trigonal Li₂ZrF₆ (101̄0), 17.2 Å thick film / LAK / electron affinity: 1.88 eV
ZrO₂ (100) [P4₂/nmc, No. 137], 5.4 Å thick film / DFT-PBEsol / electron affinity: 2.38 eV [experiment: ZrO2 (phase not stated): electron affinity 2.4 eV]
K₄OI₂ (100) [I4/mmm, No. 139], 10.7 Å thick film / PBE+D3(BJ) / electron affinity: 1.27 eV
GaAsP₂Se₆ [R3, No. 146], 2D sheet, 2L / HSE06@PBE / electron affinity: 4.12 eV
GeSb₂Se₄ [R3m, No. 160], 2D sheet, 1 layer thick / optB88-vdW (remark: doubtful) / electron affinity: 5.10 eV
AlPO₄ (001) [P2₁, No. 4], 4.5 Å thick film / hybrid DFT (HSE06) / electron affinity: 2.23 eV
YSc4N5 [C2/m], (100) surface, 9.4 Å film / rev-vdW-DF2 / electron affinity: 3.47 eV
ZnPS₃ [C2/m, No. 12], 2D sheet, 1 layer thick / PBE+D3(BJ) / electron affinity: 3.73 eV
TiSSe [P63mc], sheet, 1 layer / DFT (LDA) / electron affinity: 5.99 eV
Al₂CTe (112̄0) [R3m, No. 160], 7.2 Å thick film / DFT (LDA) / electron affinity: 3.95 eV
HfO2 [Pbca], (001) surface, 15.1 Å film / MS2 / electron affinity: 3.77 eV [experiment: HfO2 (phase not stated): electron affinity 2.7 eV]
ordered Mg₀.₂Cd₀.₂Hg₀.₆S (100) [Imm2, No. 44], 8.3 Å thick film / DFT (r2SCAN) / electron affinity: 4.57 eV
β-Ga2O3 [C2/m], (100) surface, 18.2 Å film / WC / electron affinity: 5.18 eV [experiment: electron affinity 4 eV (single crystal, (100) face, photoemission spectroscopy)]
ordered Hf₀.₅Ti₀.₅O₂ (110) [C2/m, No. 12], 3.6 Å thick film / DFT-PBEsol / electron affinity: 3.85 eV
ilmenite-type ZnSnO₃ (0001) [R3̄, No. 148], 9.5 Å thick film / PBE+D3(BJ) / electron affinity: 4.88 eV
ordered SnS₀.₅Se₁.₅ [P2₁/m, No. 11], 2D sheet, 2L / PBE0@PBE / electron affinity: 4.71 eV
Ga2Se3 [R-3c], (0001) surface, 8.8 Å film / WC / electron affinity: 5.47 eV
In2S2Se [C2], (100) surface, 9.9 Å film / DFT-PBE / electron affinity: 5.00 eV
BiSbSeTe₂ [R3m, No. 160], 2D sheet, 2L / PBE+D3(BJ) (remark: doubtful) / electron affinity: 4.19 eV
WRuO₄ (001) [P4̄2₁m, No. 113], 11.3 Å thick film / DFT-PBE / electron affinity: 4.98 eV
CdCl₂ [R3̄m, No. 166], 2D sheet, 3L / DFT (LDA) / electron affinity: 4.72 eV
Cd₂ZnSeTe₂ (112̄0) [P3m1, No. 156], 4.4 Å thick film / HSE06@PBE / electron affinity: 3.19 eV
GaN (101̄0), 11.0 Å thick film / HSE06@PBE / electron affinity: 3.67 eV [experiment: electron affinity 4.06 eV ((10-10) face, scanning tunnelling spectroscopy in vacuum)]
InGa4P3As2 [R3m], (11-20) surface, 4.0 Å film / DFT-PBE / electron affinity: 3.67 eV
ordered Hg₀.₈Cd₀.₂Se₀.₂Te₀.₈ (112̄0) [R3m, No. 160], 6.8 Å thick film / PBE+D3(BJ) / electron affinity: 3.68 eV
ZnP₂O₆ (001) [C2/c, No. 15], 9.5 Å thick film / DFT-PBE / electron affinity: 4.83 eV
B3 ZnO (110), 9.8 Å thick film / HSE06@PBE / electron affinity: 4.82 eV [experiment: ZnO (phase not stated): electron affinity 4.1 eV (from conduction band level)]
AlTaO4 [C2/m], (100) surface, 5.8 Å film / HSE06@PBE / electron affinity: 2.59 eV
ordered In₀.₄Al₀.₆Sb (112̄0) [R3m, No. 160], 9.0 Å thick film / HSE06+D3(BJ)-ATM / electron affinity: 3.78 eV
SnSi₂Ge₃ (010) [Imm2, No. 44], d_slab = 12.1 Å, hydrogen termination / LAK / electron affinity: 3.21 eV
Mg₅CdO₆ (100) [C2/m, No. 12], 9.2 Å thick film / PBE+D3 / electron affinity: 3.60 eV
GaAlNP [P3m1], (11-20) surface, 8.6 Å film / RPBE / electron affinity: 3.68 eV